Simulation summary

1. orthorhombic C1 Hf4 Mo4 N7 (#38), external pressure of 5 GPa: DFT (PBEsol) a-axis lattice constant 4.371 angstrom, cell length b 8.687 angstrom, unit-cell parameter c 8.865 angstrom, density ρ 11.92 g/cm³, mean NN distance 2.148 angstrom, average nearest-neighbor distance at the 6-coordinate Mo site 2.196 angstrom
2. monoclinic Ca1 Mn4 O7 (#15): PBE+U a-axis lattice constant 14.16 angstrom, cell length b 10.04 angstrom, unit-cell parameter c 5.434 angstrom, lattice angle β of the conventional cell 111.2 °
3. trigonal Au1 Bi1 Cu1 Sn1 (#156): DFT (PBEsol) a-axis lattice constant 4.365 angstrom, unit-cell parameter c 5.268 angstrom, density ρ 11.24 g/cm³, mean NN distance 2.688 angstrom
4. fluorite-type PtAl2 (Fm-3m): DFT (PBEsol) a-axis lattice constant 5.905 angstrom, density ρ 8.036 g/cm³, mean NN distance 2.557 angstrom [experiment: a = 5.912 Å (anti-CaF2 type, powder XRD with LaB6 standard), density = 7.963 g/cm³ (X-ray)]
5. hexagonal La1 Ru3 Si2 (#191), -2.4% (0001) biaxial strain: DFT (PBEsol) a-axis lattice constant 5.490 angstrom, unit-cell parameter c 3.672 angstrom, density ρ 8.631 g/cm³, mean NN distance 2.550 angstrom, distance from ruthenium to the closest atom in its first coordination shell 2.426 angstrom, maximum first-shell bond length around ruthenium 2.426 angstrom [experiment: unstrained La1 Ru3 Si2 (P6/mmm): a = 5.676, c = 3.558 Å (powder XRD at room temperature)]
6. tetragonal K1 La1 O6 Zr2 (#121), +1.6% (001) biaxial strain: DFT (PBE) a-axis lattice constant 5.872 angstrom, unit-cell parameter c 8.374 angstrom, density ρ 5.250 g/cm³, mean NN distance 2.221 angstrom, distance from zirconium to the closest atom in its first coordination shell 2.093 angstrom, maximum first-shell bond length around zirconium 2.141 angstrom
7. cubic Co1 Mg1 Y4 (#216): DFT (PBE) a-axis lattice constant 13.60 angstrom
8. bcc Fe: DFT (PBE) a-axis lattice constant 2.829 angstrom, density ρ 8.187 g/cm³, mean NN distance 2.450 angstrom [experiment: a = 2.866 Å (bcc, polycrystal, 298 K, high-purity vacuum-melted iron), density = 7.86 g/cm³ (pure)]